Computed values

## GeSi3 (space group R-3), -0.5% uniaxial strain along [0001]
Tersoff (force field) results
mean atomic volume: 18.9 Å³ per atom

## ScIn2AlN4 (space group Amm2)
r²SCAN results
mean atomic volume: 13.9 Å³ per atom

## PdSn2 (space group Fm-3m)
PBEsol results
mean atomic volume: 22.3 Å³ per atom
measured: PdSn2 (I41/acd): volume = 21.37 Å³/atom (diffraction)

## FrCu3S2 (space group P-3m1)
PET-MAD-S 1.6 (machine-learned potential) results
remark: doubtful: it relaxed to a cell whose proportions differ from the given one's by over 8%
mean atomic volume: 28.6 Å³ per atom

## AlBP2 (space group R3m), at 4 GPa
WC results
mean atomic volume: 15.3 Å³ per atom

## YSbO2S (space group P3m1)
r²SCAN results
mean atomic volume: 16.9 Å³ per atom

## Sc2O (space group P-3m1)
vdW-DF-cx results
mean atomic volume: 15.3 Å³ per atom

## Cs4TlI4Cl (space group I4), +0.8% [100] uniaxial strain
HSE06 results
mean atomic volume: 54.7 Å³ per atom